Q: What does r2SCAN+rVV10 give for trigonal SnIn4Te7 in P-3m1 (constrained to the SnSb4Te7 lattice)?
A: The lowest zone-center optical phonon frequency (negative if imaginary) is -57.02 cm^-1.

Task: estimate the PBE0 result for monoclinic InGa3P4 in Pm (at p = 6 GPa).
Answer: volume per atom 20.3 Å3/atom

Task: estimate the r2SCAN meta-GGA result for pyrochlore lutetium titanate (at p = 1.5 GPa).
Answer: a-axis length 9.976 angstrom, crystallographic density D_x 7.462 g/cm3, average nearest-neighbour interatomic distance 2.004 angstrom, d_min(O–first shell) 1.945 angstrom, longest O bond length in the first coordination shell 2.160 angstrom and relative change in volume ΔV/V_0 -0.699 %
Measurements on Lu2Ti2O7 (Fd-3m) at ambient pressure find a density of 7290 kg/m³. Measurements on Lu2Ti2O7 (cubic pyrochlore, Fd-3m) at ambient pressure find a = 10.024 Å (0 K, powder X-ray diffraction).

Q: What does r2SCAN meta-GGA give for MoNbNi in Ima2?
A: The D(E) averaged from about 0.2 eV below to about 0.2 eV above E_F is 0.869 states/eV per atom, the polarization-averaged intraband plasma energy is 3.512 eV and the directionally averaged resistivity–mean free path product is 12.14 10⁻¹⁶ Ω m².

Task: estimate the optB86b-vdW result for trigonal LaYCu2Ga2 in P-3m1 (constrained to the LaYCu2Si2 lattice).
Answer: D(E) averaged from about 0.2 eV below to about 0.2 eV above E_F 0.886 states/eV per atom

Task: estimate the optPBE-vdW result for trigonal HfMoS3Te in P3m1 (-0.8% (0001) biaxial strain).
Answer: volume per atom 22.3 Å3/atom

Q: What does SCAN give for cubic HfMnPdRh in F-43m?
A: The net magnetic moment μ is 1.17 μB/atom.

Q: What does rev-vdW-DF2 give for trigonal Mg2SeI2 in P-3m1?
A: The bulk elastic modulus is 25 GPa.

Task: estimate the DFT (PBEsol) result for CaFe2SiP in I4mm.
Answer: D(E) averaged from about 0.4 eV below to about 0.4 eV above E_F 0.777 states/eV per atom and ω_max(Γ) of the simulation cell 424.2 cm^-1

Q: What does r2SCAN meta-GGA give for orthorhombic CsAuCuTe2 in Cmme?
A: The theoretical bandgap energy is 0.00 eV.

Task: estimate the PET-OMat-S (machine-learned potential) result for rhombohedral SrPbCl4 in R-3m (superlattice, 1/1 stacking).
Answer: bulk elastic modulus 35 GPa

Q: What does HISS give for tetragonal Fe2CoGe in P4/mmm (-0.5% (100) biaxial strain)?
A: The theoretical bandgap energy is 0.00 eV.

Q: What does HISS give for cubic Ti6PdCd in Pm-3?
A: The volume per atom is 16.6 Å3/atom.

Q: What does r2SCAN meta-GGA give for LiCuS in P63/mmc?
A: The volume per atom is 14.8 Å3/atom.

Task: estimate the DFT-LDA result for Cu3AsSe4 in P-43m.
Answer: formation energy from the elements -0.12 eV/atom
As measured, Cu3AsSe4 (I-42m) has a formation enthalpy of -146.3 kJ/mol, or -0.1895 eV/atom (powder, 298 K, EMF).

Q: What does HSE06 hybrid DFT give for orthorhombic Na4LiI5 in Immm?
A: The a-axis length is 4.499 angstrom, the lattice constant b is 6.422 angstrom, the lattice parameter c is 22.65 angstrom, the crystallographic density D_x is 3.722 g/cm3 and the average nearest-neighbour interatomic distance is 3.159 angstrom.

Q: What does r2SCAN meta-GGA give for V2AlC MAX phase in P63/mmc (+4.5% uniaxial strain along [1-100], other dimensions held)?
A: The average nearest-neighbour interatomic distance is 2.203 angstrom, the d_min(C–first shell) is 2.017 angstrom and the longest C bond length in the first coordination shell is 2.057 angstrom.

Q: What does PBEsol+DMFT give for TaRhPb in F-43m?
A: The maximum long-time d-shell magnetic moment in the paramagnetic phase is 0.000 μB and the largest unscreened (instantaneous) d-shell local moment is 1.210 μB.

Q: What does MACE-MPA-0 (machine-learned potential) give for monoclinic AuAg4Sb in P2/m?
A: The ω_max(Γ) of the simulation cell is 130.3 cm^-1.

Q: What does HSE06 hybrid DFT give for cubic MgLu3C in Pm-3m?
A: The D(E) averaged from about 0.2 eV below to about 0.2 eV above E_F is 0.535 states/eV per atom.

Q: What does PET-OMat-S (machine-learned potential) give for tetragonal LiSrP in P4/nmm?
A: The Hill-averaged shear modulus G_H is 32.22 GPa, the E_Hill is 77.71 GPa, the second-order elastic constant C11 is 95.96 GPa, the second-order elastic constant C12 is 15.21 GPa, the second-order elastic constant C13 is 28.92 GPa and the second-order elastic constant C33 is 61.86 GPa.

Q: What does MACE-MPA-0 (machine-learned potential) give for hexagonal Sc4SnC2Sb in P-6m2 (remark: without LO-TO splitting)?
A: The highest Γ-point phonon frequency is 443 cm^-1.

Q: What does DFT-LDA give for monoclinic MoWS6 in C2/m (remark: doubtful: it includes the strain energy of another functional's geometry)?
A: The formation energy from the elements is -0.46 eV/atom.

Q: What does HSE06 hybrid DFT give for tetragonal SrRhCoP2 in I-4m2?
A: The bulk elastic modulus is 102 GPa.